DFT results

Q: What does r2SCAN meta-GGA give for Mn3 Pb1 in #99?
A: The calculated band gap is 0.00 eV.

Q: What does DD-r2SCANH give for Ca1 In2 O6 Ti1 in #146?
A: The calculated band gap is 5.19 eV.

Task: estimate the HSE06 hybrid DFT result for Be1 Te4 Zn3 in #115 (ε_biax = +2.4% in the (100) plane, all other strains zero).
Answer: calculated band gap 2.28 eV

Measurements on I1 O2 Pb1 Sb1 (alloy, I4/mmm) find a band gap of 2.48 eV (UV/Vis diffuse reflectance).
Task: estimate the evGW0@r2SCAN result for I1 O2 Pb1 Sb1 in #63.
Answer: calculated band gap 2.71 eV